{"formula": "BaMoSe4", "sg": "I41/a", "xc": "evGW0@r2SCAN", "calculated direct gap Eg,dir [eV]": 1.949}
{"formula": "NbFe2Si", "sg": "Fm-3m, cubic", "xc": "r²SCAN", "cell volume per atom [Å3/atom]": 12.2}
{"formula": "Ba4Au2BiP", "sg": "Pmmm, orthorhombic", "xc": "MACE-MPA-0 (machine-learned potential)", "formation enthalpy [eV/atom]": -0.85}
{"formula": "C3Cl6", "sg": "P-1, triclinic", "xc": "rVV10", "electron effective mass [m0]": 2.02}
{"formula": "Ti3Ir2NiGa2Si", "sg": "Amm2, orthorhombic", "xc": "GGA-PBEsol", "cell volume per atom [Å3/atom]": 14.1}
{"formula": "Mg4La2AuAg", "sg": "Amm2, orthorhombic", "case": "Amm2 atomic arrangement with 67% mixed pairs", "xc": "r²SCAN", "DOS within ~0.4 eV of EF [states/eV per atom]": 0.598}
{"formula": "AgCu7", "sg": "Fm-3m, cubic", "xc": "GGA-PBEsol", "compression modulus [GPa]": 157}
{"formula": "K3Tl2AuO2Te", "sg": "P-4m2, tetragonal", "xc": "GGA-PBEsol", "formation enthalpy [eV/atom]": -0.77}
{"formula": "ZrTiGe2O8", "sg": "I-4", "case": "+1.2% biaxial strain in the (001) plane", "xc": "HSE06", "calculated direct gap Eg,dir [eV]": 4.304, "hole effective mass (harmonic mean over directions) [m0]": 0.966, "energy relative to the unstrained structure [meV atom⁻¹]": 4.377, "average of the two in-plane principal stresses (tension taken as positive) [GPa]": 5.842}
{"formula": "WAs2", "sg": "C2/m, monoclinic", "case": "under biaxial strain of +0.8% in the (001) plane", "xc": "r²SCAN", "cell parameter a [Å]": 9.151, "unit-cell parameter b [Å]": 3.378, "unit-cell edge length c [Å]": 7.689, "density [g cm⁻³]": 10.73, "mean distance to the closest neighbouring atom [Å]": 2.556, "shortest As–X distance (X in the first shell) [Å]": 2.455, "experiment": "WAs2 (C2/m): a = 9.085, b = 3.318, c = 7.69 Å (powder, X-ray diffraction, on the paper's own axes)"}
{"formula": "MgCd2Hg2Se5", "sg": "I-4m2, tetragonal", "xc": "MS-PBEl", "hole effective mass (harmonic mean over directions) [m0]": 0.153}
{"formula": "MoAl", "sg": "Pmma", "xc": "optB86b-vdW", "cell volume per atom [Å3/atom]": 15.2}
{"formula": "Ba2TeSeS2", "sg": "Pm, monoclinic", "xc": "MS-PBEl", "remark": "doubtful: it includes the strain energy of another functional's geometry", "formation enthalpy [eV/atom]": -1.39}
{"formula": "ZrSi4C5", "sg": "P3m1, trigonal", "xc": "HSE06", "calculated band gap [eV]": 1.67}
{"formula": "Mn2FeCoO4", "sg": "I-4, tetragonal", "xc": "GGA-PBEsol", "remark": "not the ground state", "cell volume per atom [Å3/atom]": 11.6}
{"formula": "Cd4Ag4Bi3Sb", "sg": "I4mm", "case": "on the lattice of Mg4Ag4Bi3Sb", "xc": "LDA", "DOS within ~0.4 eV of EF [states/eV per atom]": 0.318}